Computed values

Calculations on Cu3Au-type Pt$_3$Sn with r2SCAN meta-GGA yield a density of states within about 0.2 eV of the Fermi energy of 0.275 states/eV per atom and an average band velocity magnitude at E$_F$ of 3.241 10⁵ m/s. Calculations on vacancy-ordered double perovskite Cs$_2$SnI$_6$ with PET-MAD-S 1.6 (machine-learned potential) yield a longitudinal acoustic velocity (polycrystalline average) of 1.843 km/s, a transverse sound velocity v$_t$ of the polycrystalline aggregate of 0.975 km/s and a Debye temperature derived from elastic moduli of 91.28 K. Calculations on rock-salt HfN (Fm-3m) with DFT (PBEsol) yield a λ$_e$-ph of 0.724 and a mean free path of electrons at room temperature of 6.035 nm. Calculations on the zinc oxide ZnO with DFT (PBEsol) yield an a of 3.237 angstrom, a c-axis length of 5.225 angstrom, a mass per unit volume of 5.698 g/cm3, a mean nearest-neighbour (NN) spacing of 1.973 angstrom, a distance from oxygen to the closest atom in its first coordination shell of 1.973 angstrom and a largest O–ligand distance in the first coordination shell of 1.980 angstrom. Measurements on ZnO (P63mc) find a = 3.25, c = 5.206 Å (wurtzite, powder, biosynthesised at pH 12, crystallite size about 15 nm, X-ray diffraction) and a density of 5.68 g/cm³ (hexagonal (6mm), single crystal). Calculations on rhombohedral cadmium zinc telluride CdZnTe$_2$ (R3m, No. 160) with Stillinger-Weber (force field) yield a mean atomic volume of 31.0 Å^3/atom. With r2SCAN meta-GGA, we obtain for tetragonal Ti$_2$RuMo intermetallic (P4/mmm, No. 123) a Debye temperature derived from elastic moduli of 423.8 K. Calculations on ScAuGe (P63mc) with WC yield a mean atomic volume of 18.3 Å^3/atom. In experiments on it, the volume is 18.34 Å³/atom (diffraction). With PBE+SOC, we obtain for gray antimony (Sb) (at 0.5 GPa) a mean atomic volume of 31.7 Å^3/atom. Experimentally, Sb (R-3m) at ambient pressure has a volume of 30.14 Å³/atom (diffraction). Calculations on AlB2-type MgB$_2$ (P6/mmm, No. 191) with WC yield a calculated bandgap of 0.00 eV. Measurements on MgB2 (P6/mmm) find a band gap of 0 eV (a metal, no gap). With MACE-MPA-0 (machine-learned potential), we obtain for tetragonal titanium aluminum nitride TiAlN$_2$ (P-4m2, No. 115) a c$_{44}$ of 83.31 GPa, a Poisson's ratio from the Hill-averaged bulk and shear moduli of 0.319, a longitudinal acoustic velocity (polycrystalline average) of 8.649 km/s, a transverse sound velocity v$_t$ of the polycrystalline aggregate of 4.463 km/s and a Debye temperature derived from elastic moduli of 663.7 K. With DFT (PBEsol), we obtain for hexagonal LiPd intermetallic (P-6m2, No. 187) a bulk resistivity × MFP, basal plane of 7.678 10⁻¹⁶ Ω m² and a ρλ along the c-axis of 32.19 10⁻¹⁶ Ω m². With PET-OMAD-S (machine-learned potential), we obtain for Cd2TeS (Cm) a Hill-averaged shear modulus G$_H$ of 14.44 GPa, a polycrystalline Young's modulus (Hill) of 39.35 GPa, a frequency of the highest optical mode at Γ in the computed cell of 256.4 cm⁻¹, a formation energy referenced to the P63mc phases of CdS and CdTe of 37.77 meV/atom, a Poisson's ratio from the Hill-averaged bulk and shear moduli of 0.363 and a longitudinal acoustic velocity (polycrystalline average) of 3.500 km/s. Calculations on zinc-blende SiGe ((001) biaxial strain, ε = -1.6%) with Tersoff (force field) (remark: without LO-TO splitting) yield a maximum zone-center phonon frequency (no LO-TO splitting) of 461 cm⁻¹. In experiments on Si0.5Ge0.5 (diamond-type random alloy, Fd-3m), the highest zone-centre phonon is 490 cm⁻¹ (film, 300 K, Raman scattering). With DFT (PBEsol), we obtain for tetragonal C3 Si2 Ti1 (I-4m2, No. 119) a c$_{13}$ of 140.4 GPa, a c$_{33}$ of 325.9 GPa, a c$_{44}$ of 65.93 GPa, a Poisson's ratio from the Hill-averaged bulk and shear moduli of 0.321, a longitudinal acoustic velocity (polycrystalline average) of 9.456 km/s and a transverse sound velocity v$_t$ of the polycrystalline aggregate of 4.851 km/s. With PBEsol+SOC, we obtain for hexagonal YAgSn intermetallic (P6$_3$mc, No. 186) a density of states within about 0.2 eV of the Fermi energy of 0.169 states/eV per atom. With DFT (PBEsol), we obtain for zinc-blende BeTe (at 2 GPa) a Poisson's ratio from the Hill-averaged bulk and shear moduli of 0.242, a longitudinal acoustic velocity (polycrystalline average) of 4.876 km/s, a transverse sound velocity v$_t$ of the polycrystalline aggregate of 2.844 km/s and a Debye temperature derived from elastic moduli of 338.4 K. With PET-OMat-S (machine-learned potential), we obtain for hexagonal cadmium telluride CdTe (P6$_3$/mmc, No. 194) a ΔE relative to the ZB phase of 213.4 meV/atom. With DFT (PBE), we obtain for rhombohedral C1 Li1 N1 O1 (R3m, No. 160) a calculated direct gap E$_g$,dir of 4.968 eV. With DFT (PBEsol), we obtain for rock-salt NaCl (Fm-3m) a calculated direct gap E$_g$,dir of 5.020 eV. In experiments on it, the band gap is 8.97 eV. With PBE0@PBE, we obtain for cubic C (Fd-3m, No. 227) (at 8 GPa) a calculated bandgap of 5.97 eV. Experimentally, C (diamond, Fd-3m) at ambient pressure has a band gap of 5.48 eV (CVD). Calculations on NaCl-type BaTe ((110) biaxial strain, ε = +2%) with WC (remark: doubtful) yield a CBM effective mass of 0.36 m0. With DFT (PBEsol), we obtain for cotunnite-type BaBr$_2$ a calculated direct gap E$_g$,dir of 4.117 eV. Calculations on zinc-blende BN (uniaxial strain ∥ [110]: +2.4%) with DFT (PBEsol) yield a calculated direct gap E$_g$,dir of 8.369 eV. Experimentally, BN (hexagonal (layered), P63/mmc) has a smallest direct gap of 6.42 eV (film, 300 K, photocurrent excitation spectroscopy). With SevenNet-0 (machine-learned potential), we obtain for trigonal C1 N1 Nb1 Ti1 (P3m1, No. 156) (remark: without LO-TO splitting) a maximum zone-center phonon frequency (no LO-TO splitting) of 608 cm⁻¹.